Simulation summary

KI$_2$O$_5$F [Pc] was studied in r²SCAN, where its maximum thickness-shear mode (TSM) coupling k² equals 35.9 %, its maximum effective transverse piezoelectric coefficient e$_{31}$,f equals 0.63 C/m2 and its max. harvester FoM e$_{31}$,f²/ε equals 1.9 GPa. Cd$_2$MnP$_2$ [C2/m] was studied in r2SCAN+rVV10, where its formation enthalpy equals -0.1 eV per atom. MoK$_2$As$_2$ [R$\bar{3}$] was studied in r²SCAN, where its smallest principal plasma frequency equals 0.94 eV, its ħω_p (largest principal component) equals 2.93 eV, its root-mean-square Fermi speed ⟨v_F²⟩^(1/2) equals 2.27 10⁵ m/s, its resistivity × mean free path (ρλ) equals 39.9 10⁻¹⁶ Ω m², its best-axis resistivity scaling figure of merit ρ$_0$ × λ equals 19.6 10⁻¹⁶ Ω m² and its ρ × λ (worst-case axis) equals 82.4 10⁻¹⁶ Ω m². Within a learned potential, Reuss's bound at 300 K, on a structure that the potential relaxed and DFT didn't, Sn$_3$Zr$_3$Sc$_2$B [P6$_3$/mcm] is found to have a K$_R$ (300 K, MLIP) of 102.8 GPa. Ba2CdTeO6 [Fm-3m] was studied in HSE06, where its magnetic moment equals 0.0 μB/atom. CuBSe$_2$ [P$\bar{4}$m2] was studied in HSE06, where its magnetic moment equals 0.0 μB/atom. Within r²SCAN, MgNbNi2Sb2 [P-4m2] is found to have a theoretical band-gap energy of 0.0 eV. Ti$_3$C$_2$As [P6$_3$/mmc] was studied in r²SCAN, where its volumetric mass density equals 5.51 g/cm3, its energy relative to competing phases equals -5 meV per atom, its cohesive energy equals 6.37 eV per atom and its density of states at the Fermi energy equals 0.57 per eV per atom. Within r²SCAN, GaScO$_3$ [P6$_3$cm] is found to have a volumetric mass density of 4.97 g/cm3, an energy relative to competing phases of -1 meV per atom and a cohesive energy of 6.05 eV per atom. L12 ZrIr3 [Pm-3m] was studied in anisotropic Eliashberg theory in PBEsol, where its anisotropic Eliashberg T$_c$ equals 0.4 K. Within HSE06+D3, ZnCuSeBr [Pmmn] is found to have a magnetic moment of 0.0 μB/atom. InNa$_3$O$_2$F$_2$ [R$\bar{3}$m] was studied in r²SCAN, where its formation enthalpy equals -2.4 eV per atom. Within r2SCAN, of the electrons alone, at long wavelengths, AlSbO$_4$ (aluminum antimonate) [I4$_1$md] is found to have a refr. index of 1.915 and a birefringence Δn of 0.058. Cu$_3$Ge$_4$As$_7$ [R3] was studied in PBEsol, Reuss's bound at 300 K, where its Reuss-averaged bulk modulus at 300 K (PBEsol) equals 72.6 GPa. chalcopyrite copper indium telluride was studied in r²SCAN, where its volume per atom equals 30 A^3/atom. Experiment gives it a volume of 29.33 Å³/atom (diffraction). KFeF$_3$ (potassium iron(II) fluoride) [Cmmm] was studied in r2SCAN+U, where its magnetic moment equals 0.0 μB/atom.